Calculations on the point defect Cd_Co in Co (space group Fm-3m, no. 225) (1 in 27) with PET-OMat-S (machine-learned potential) yield a substitution energy of 1.35 eV. With r²SCAN, we obtain for Sn3As2Se6 (space group P-3, no. 147) a lattice constant a of 7.296 Å and a lattice constant c of 6.809 Å. Calculations on a 2D form of MgI2 (magnesium iodide) (space group R-3m, no. 166) (2 layers) with r2SCAN+D3(BJ) yield a mean electron effective mass of 0.40 m_e. Calculations on the orthorhombic BaGeO3 (100) surface (4.6 Å film) with HSE12 yield a calculated smallest direct gap of 5.949 eV. With r²SCAN, we obtain for CdSe (cadmium selenide) (space group P42/mnm, no. 136) a volume of 30.4 Å³/atom. Experimentally, CdSe (P63mc) has a volume of 28.05 Å³/atom (diffraction). With r2SCAN+rVV10, we obtain for the (101) surface of Ta4VMn5 (space group P4/mmm) (11.7 Å film) a surface energy of 4.09 J/m2. Calculations on Zn3MgSe2Te2 (space group Cm, no. 8) with PET-MAD-S 1.6 (machine-learned potential) yield a shear modulus (Hill average) of 22.09 GPa, a Young's modulus (Hill average) of 57.38 GPa and a Poisson's ratio (Hill average) of 0.299. With r²SCAN, we obtain for the (11-20) facet of AuBi2Te (gold bismuth telluride) (space group R-3m, no. 166) (8.3 Å film) a work function of 4.44 eV. Calculations on a (11-20)-oriented film of Ba-Cu-Al compound BaCu2Al (about 13 Å thick (on the ordered crystal's own axes)) with HSE yield a work function of 3.12 eV. Calculations on the (10-10) surface of SrAgIn (space group P-62m) (6.7 Å film) with vdW-DF-cx (remark: doubtful) yield a density of states within about 0.2 eV of the Fermi level of 0.549 states/eV per atom. Calculations on the (010) facet of Sr-Rh-Ga compound SrRh2Ga2 (space group Fddd, no. 70) (10.5 Å film) with vdW-DF-cx yield a work function of 3.59 eV. With HSE, we obtain for the (111) facet of Y6Al2O (yttrium aluminum oxide) (space group Fm-3m, no. 225) (5.5 Å film) a work function of 3.75 eV. Calculations on the K3OBr (100) surface (space group P4/mbm, no. 127) (10.9 Å film) with HISS yield a calculated smallest direct gap of 2.026 eV. With r²SCAN, we obtain for the point defect Co_Cr (site 1 of 2) in HfNb2Cr2N5 (hafnium niobium chromium nitride) (space group R3m, no. 160) (1 in 8) (remark: doubtful: the cells may differ in a second way, such as a distortion that only some of them made, so their differences needn't come from the stated change) a density of states within about 0.4 eV of the Fermi level of 0.303 states/eV per atom, a spin polarisation near the Fermi level of 11.57 % and a net spin moment of the cell of 19.32 μB. Calculations on the (110) surface of ZrCo2Al (space group Fm-3m) (10.6 Å film) with DFT-LDA yield a work function of 4.32 eV. With r2SCAN-L, we obtain for the point defect Li_i^{0} in Hf2S2SeTe (space group P1, no. 1) (24-atom cell) a density of states within about 0.4 eV of the Fermi level of 0.276 states/eV per atom. With r2SCAN+rVV10, we obtain for the point defect V_Cu^{0} in CuTi2O5 (copper titanium oxide) (space group C2/c, no. 15) (32-atom cell, from the pure elements) (remark: doubtful: it includes the strain energy of another functional's geometry) a formation energy of 2.93 eV. Calculations on the point defect B_C (site 6 of 8) in TiSi7C8 (space group Cm, no. 8) (1 in 16) with r²SCAN yield a net spin moment of the cell of 1 μB and a largest spin moment on one atom of 0.286 μB. With HSE, we obtain for BeMg3S4 (beryllium magnesium sulfide) (space group I-42m, no. 121) a lattice constant a of 5.473 Å, a lattice constant c of 10.82 Å, a density of 2.153 g/cm³, a mean distance to the nearest neighbour of 2.254 Å and a mean distance from Be to its 4 nearest neighbours of 2.141 Å. With GGA-PBEsol, we obtain for the Al-Ni-Cu compound AlNi6Cu (space group P4/mmm, no. 123) a net magnetic moment of 0.28 μB/atom. With LAK, we obtain for Sr2ZrTiO6 (strontium zirconium titanium oxide) (space group Fm-3m, no. 225) a formation energy of -3.56 eV/atom. With r2SCAN+rVV10+SOC, we obtain for the point defect V_Ge^{0} (site 6 of 6) in Sn2Ge6Se7Te (space group Pm, no. 6) (32-atom cell, from the pure elements) (remark: doubtful: it includes the strain energy of another functional's geometry) a formation energy of 1.37 eV. Calculations on the (001) facet of Mg-La-Al compound MgLa3Al (space group Cmcm, no. 63) (8.2 Å film) with r2SCAN+D3(BJ)+SOC yield a density of states within about 0.2 eV of the Fermi level of 0.997 states/eV per atom. With r2SCAN+rVV10, we obtain for the point defect S_i^{0} in Hf3NbS8 (hafnium niobium sulfide) (space group P-3m1, no. 164) (36-atom cell, from the pure elements) (remark: doubtful: it includes the strain energy of another functional's geometry) a formation energy of 1.70 eV. Calculations on the point defect V_Nb^{0} (site 4 of 5) in Ta-Nb-Rh compound TaNb14Rh (space group P4/mmm, no. 123) (32-atom cell, from the pure elements) with vdW-DF2 (remark: doubtful: it includes the strain energy of another functional's geometry) yield a formation energy of 1.30 eV. With BEEF-vdW, we obtain for MgCo2O3 (magnesium cobalt oxide) (space group Immm, no. 71) (remark: not the ground state) a net magnetic moment of 0.99 μB/atom. With MACE-MPA-0 (machine-learned potential), we obtain for the (110) facet of Ti-Ni-Al-Bi compound Ti2Ni2AlBi (space group I-42d, no. 122) (10.3 Å film) a surface energy of 1.33 J/m2. Calculations on the Pd-Au-Cu compound Pd5Au2Cu (space group Pbam, no. 55) with SCAN+rVV10 yield a density of states within about 0.4 eV of the Fermi level of 1.042 states/eV per atom. With HSE, we obtain for the (10-11) surface of PtAu8Ag6 (space group R-3) (11.7 Å film) (remark: doubtful: it includes the strain energy of another functional's geometry) a surface energy of 0.85 J/m2. Calculations on the (11-20) facet of Co-Ni-Cu compound CoNiCu2 (space group P3m1, no. 156) (7.4 Å film) with HSE (remark: doubtful) yield a work function of 4.20 eV. Calculations on the point defect V_Ru^{0} in Ta-Nb-Ru compound Ta2NbRu (space group Fm-3m, no. 225) (32-atom cell, from the pure elements) with rev-vdW-DF2 (remark: doubtful: it includes the strain energy of another functional's geometry) yield a formation energy of 4.79 eV. With GGA-PBEsol, we obtain for the (110) facet of Ti-Cr-Co compound Ti2CrCo (space group Fm-3m, no. 225) (4.2 Å film) a net magnetic moment of 0.60 μB/atom.